[HSE06@PBE] ordered Mg0.2Zn0.8O (I-4), +2% biaxial strain in the (001) plane: calculated E_g^dir = 2.873 eV [measured: Mg0.2Zn0.8O (alloy, Fm-3m): smallest direct gap = 4.73 eV (film, abstract says band gap)]
[HSE06@PBE] CdZn3S4 (P3m1): calculated E_g^dir = 2.512 eV [measured: Cd0.25Zn0.75S (alloy, P63mc): band gap = 3.2 eV (film, optical absorption)]
[r²SCAN] Pb2ZrSnO6 (Amm2), -2% biaxial strain in the (100) plane: calculated E_g^dir = 3.280 eV
[GGA-PBEsol] NaCl-type LiBr: calculated E_g^dir = 4.872 eV [measured: optical gap = 7.2 eV (lowest absorption peak)]
[GGA-PBEsol] KLaTi2O6 (potassium lanthanum titanium oxide) (P4/mmm): calculated E_g^dir = 2.026 eV
[DFT-LDA] ScN (P63mc), on the lattice of InN: calculated E_g^dir = 2.830 eV [measured: unstrained ScN (rock-salt, Fm-3m): smallest direct gap = 2.1 eV]
[HSE06@PBE] ordered WS0.5Se1.5 (Pmn21): calculated E_g^dir = 1.655 eV
[LAK] ordered W0.5Mo0.5O3, two-dimensional crystal, +1.5% biaxial strain in its plane: calculated E_g^dir = 1.157 eV
[HSE06+D3(BJ)-ATM] ordered Hf0.25Ti0.75O2 (C2/m), +1.6% uniaxial strain along [001]: calculated E_g^dir = 3.478 eV
[GFN1-xTB (tight binding)] β-Si3N4 (P63/m): calculated E_g^dir = 5.209 eV [measured: Si3N4 (c (cubic), Fd-3m): band gap = 4.8 eV]
[HSE] InAl3As4 (Cm), -1% uniaxial strain along [001]: calculated E_g^dir = 2.136 eV
[DFT-LDA] ordered MoS0.75Se1.25 (P3m1): calculated E_g^dir = 1.003 eV
[HSE] hexagonal WSi2 (P6222): calculated E_g^dir = 1.130 eV
[PBE0] Zr2TiSiO8 (Cmm2): calculated E_g^dir = 4.523 eV
[GGA-PBE] RbLiTe2 (P63/mmc) (remark: doubtful: the gap is so narrow that the bands may be crossed or inverted): calculated E_g^dir = 0.025 eV
[PBE+D3(BJ)] cubic perovskite CsPbF3, +1.5% biaxial strain in the (001) plane: calculated E_g^dir = 2.840 eV